* In2AlN3 in Cmc21, (100) surface: r2SCAN meta-GGA VBM depth below vacuum 5.3 eV
* Ti3ON in C2/m: r²SCAN, intrinsic part, bands filled at 300 K spin Hall conductivity σSH from the r2SCAN meta-GGA -87 ħ/e S/cm, SHC for spin along the spin-current direction (r2SCAN) 39 ħ/e S/cm
* MgPd2In2 in P-3m1: optB86b-vdW E_form -0.5 eV/atom
* zircon-type DyVO4: r²SCAN+rVV10 average volume per atom 13 A^3/atom [observed: volume = 13.34 Å³/atom (diffraction)]
* Sc3GeC in Pm-3m: r²SCAN+rVV10 density 4.21 g/cm3, energy above the convex hull of competing phases -52 meV atom⁻¹, cohesive energy per atom 5.75 eV/atom, DOS at the Fermi level 0.46 per eV per atom
* AgMg2AlTe4 in I-42m: ensemble Monte Carlo (on r²SCAN's valleys corrected by HSE06) (v_peak − vd(2E_peak))/v_peak for electrons 25 %, electron vd,max 1.40 10⁷ cm/s, electric field to reach 90% of the maximum electron drift velocity 23 kV/cm, Monte Carlo electron mobility along the field 770 cm² V⁻¹ s⁻¹, field E_peak of maximum electron drift velocity 33 kV/cm, electron ⟨E⟩ at 20 kV/cm 0.076 eV
* C14 MgCo2(10-10) surface: r2SCAN meta-GGA surface formation energy 1.6 J/m2
* Y3S4 in C2/m: r²SCAN+rVV10 net spin moment 0.0 μ_B/atom